Calculated properties

| Crystal | Symmetry | Case | Theory | Remark | Result | measured |
|---|---|---|---|---|---|---|
| Ta$_2$NbGe$_6$(001) surface | C222 | 20.5 Å film | r2SCAN meta-GGA | - | work function 4.4 eV | - |
| EuAl3Ga | I4mm | - | PET-OMat-S (machine-learned potential) | - | volume 21 Å³/atom | - |
| PdAuIn$_4$Sb$_4$(010) surface | C222 | 11.8 Å film | DFT-LDA | doubtful | density of states within about 0.2 eV of the Fermi level 0.437 states/eV per atom | - |
| SiGe | P2$_1$/m | bismuth at the germanium position (next to 3 Ge and 1 Si), under -1.2% of biaxial strain in the (001) plane ({110} on the underlying cubic axes), 1 in 16 | r2SCAN meta-GGA | doubtful: it includes the strain energy of another functional's geometry | substitution energy 1.8 eV | - |
| InGa$_2$Al$_2$As$_5$(010) surface | Cm | 6.2 Å film | HSE06 hybrid DFT | - | ionization potential 5.6 eV | - |
| PtSn$_4$ | Ccce | - | WC | doubtful: it includes the strain energy of another functional's geometry | formation energy -0.3 eV/atom | - |
| MgZn$_2$Te$_3$ | Cm | neutral tellurium vacancy (site 1 of 6), 36-atom cell, from the pure elements | optB88-vdW | doubtful: it includes the strain energy of another functional's geometry | formation energy 2.9 eV | - |
| ScAlN$_2$ | P3m1 | - | vdW-DF-C09 | - | calculated smallest direct gap 3.237 eV | - |
| vacancy-ordered double perovskite cesium hexachlorotitanate(111) surface | - | 11.8 Å film | HSE06 hybrid DFT | - | electron affinity 3.8 eV | - |
| Zr$_3$C$_2$ | R$\bar{3}$c | - | DFT-LDA | - | density of states within about 0.4 eV of the Fermi level 0.637 states/eV per atom | - |
| 1T-chromium ditelluride | - | two-dimensional (2D) nanosheet, 4 layers | rev-vdW-DF2 | - | density of states within about 0.2 eV of the Fermi level 0.551 states/eV per atom; spin polarisation near the Fermi level 51.36 %; largest spin moment on one atom 2.698 μB | - |
| In4Ga3BAl2Sb10 | C2 | - | PET-OMat-S (machine-learned potential) | - | longitudinal speed of sound in a polycrystal 3.829 km/s; transverse speed of sound in a polycrystal 2.151 km/s; elastic Debye temperature 226.6 K | - |
| CsCl-type IrGa | Pm-3m | - | r2SCAN+rVV10 | - | volume 14 Å³/atom | volume 13.55 Å³/atom (diffraction) |
| hcp copper | P6$_3$/mmc | - | MEAM (force field) | - | volume 12 Å³/atom | Cu (Fm-3m): volume 11.81 Å³/atom (diffraction) |
| HgZnSSe(11$\bar{2}$0) surface | P3m1 | 6.1 Å film | DFT (PBEsol) | - | surface energy 0.3 J/m2 | - |
| B20 RuGe(001) surface | P2$_1$3 | 9.8 Å film | DFT-LDA | - | calculated band gap 0.0 eV | bulk RuGe (B20 cubic, P213): band gap 0.15 eV (ceramic, electrical resistivity) |